lanthanum cobalt rhodium arsenide (LaCoRhAs2) (P4/nmm, No. 129) by r²SCAN => atomic volume 18 Å3/atom
VF3·2H2O (P21/c, No. 14) by r2SCAN+U+rVV10 => atomic volume 9 Å3/atom [measured: volume 9.50 Å³/atom (100 K, diffraction)]